DFT results

Al3B5N8 in Pmm2 was studied in LDA, where its theoretical smallest direct gap equals 2.933 eV. Within HSE06@PBE, Mg2PBr in P3m1 (-3.6% biaxial strain in the (0001) plane, other dimensions held) is found to have a theoretical band gap of 2.5 eV. Within PBEsol, rhombohedral MgSc2O4 in R3m (P = 10 GPa) is found to have a minimum optical phonon frequency ω_min at the Γ point (imaginary modes negative) of 109.5 cm⁻¹, a mean clamped-ion dielectric constant of 4.164, a direction-averaged n(0) of 2.041 and a birefringence Δn (ne − no) of -0.053. rhombohedral Ge2SnTiO6 in R3m was studied in GW (G0W0@PBEsol), where its theoretical band gap equals 3.0 eV. wurtzite GaP ((0001) in-plane biaxial strain of +0.75%) was studied in PBE+D3, where its theoretical band gap equals 1.2 eV. In experiments on GaP (P63mc), the band gap is 2.19 eV (nanostructure, film, 10 K, photoluminescence excitation). β-Ti was studied in SevenNet-0 (machine-learned potential) (remark: doubtful: the cell is unstable against strain in DFT), where its Hill shear modulus equals 7.10 GPa, its Young's modulus (Voigt–Reuss–Hill average) equals 20.77 GPa, its elastic stiffness constant C11 equals 96.99 GPa, its elastic stiffness constant C12 equals 91.70 GPa, its elastic stiffness constant C44 equals 13.40 GPa and its Poisson's ratio (Voigt–Reuss–Hill average) equals 0.463. Measurements on it find a shear modulus of 15.3 GPa (β (bcc), 1273 K, average computed from measured single-crystal constants). Measurements on Ti (P63/mmc) find a Young's modulus of 116 GPa (ultrasonic pulse-echo). Measurements on Ti (hcp, P63/mmc) find a Poisson's ratio of 0.34. CaMgPt3O8 in R3m was studied in HSE06@PBE, where its theoretical band gap equals 3.2 eV. cubic Ba2MgTeO6 in Fm-3m (lattice parameters set to MgPb2TeO6 values) was studied in HSE06, where its theoretical smallest direct gap equals 3.923 eV. K2Na6Ni5O10 in Cm was studied in PBE+U, where its total magnetic moment per atom equals 0.3 Bohr magnetons per atom. HfMoNi in Imma was studied in SevenNet-0 (machine-learned potential), where its B0 equals 176 GPa. Ca2Fe6P5 in I4/mmm was studied in PBE, where its cell volume per atom equals 14 Å³ per atom. monoclinic W2TaGe3Si3 in Cm was studied in PBEsol, where its cell volume per atom equals 14 Å³ per atom. face-centered cubic Ta was studied in LDA, where its cell volume per atom equals 18 Å³ per atom. When Ta (P-421m) is measured, the volume is 18.44 Å³/atom (295 K, diffraction). Within PBE, monoclinic AlGaNP in Cm ((010) in-plane biaxial strain of -3%) is found to have an electron effective mass m* of 0.18 m_e. orthorhombic Al2In3As5 in Imm2 was studied in MACE-MPA-0 (machine-learned potential), where its minimum optical phonon frequency ω_min at the Γ point (imaginary modes negative) equals 44.68 cm⁻¹. Within PET-OMat-S (machine-learned potential), tetragonal Ni5CoMn4 in P4/mmm (remark: doubtful: it relaxed to a cell whose proportions differ from the given one's by over 8%) is found to have a cell volume per atom of 12 Å³ per atom.